DFT results

When unstrained Si3N4 (P63/m) is measured, the volume is 10.39 Å³/atom (150 K, diffraction). With non-SCC DFTB (tight binding), we obtain for gamma-trisilicon tetranitride (No. 227) ((001) biaxial strain, ε = +1.5%) a V/N of 9.0 A^3/atom.
As measured, HfO2 (P21/c) at ambient pressure has a volume of 11.53 Å³/atom (diffraction). Calculations on ferroelectric orthorhombic hafnium dioxide (8 GPa) with PBE yield a V/N of 11.0 A^3/atom.
Calculations on Ti3SrBa2O9 (No. 38) ((001) biaxial strain, ε = -0.8%) with rigid-ion Morse (force field) (remark: doubtful) yield a V/N of 12.4 A^3/atom.
With PET-MAD-S 1.6 (machine-learned potential), we obtain for pyrochlore lead pyrotantalate a V/N of 14.0 A^3/atom.
Experimentally, Li2AgAl (F-43m) has a volume of 16.00 Å³/atom (diffraction). Calculations on Li2AgAl (F-43m) with PBE yield a V/N of 15.7 A^3/atom.
With PBE, we obtain for B2NSb (R3m) a V/N of 12.3 A^3/atom.
Calculations on AlB3N3As (No. 156) with LDA yield a V/N of 8.6 A^3/atom.
Calculations on CuCs3F5 (No. 127) with PBE yield a V/N of 23.8 A^3/atom.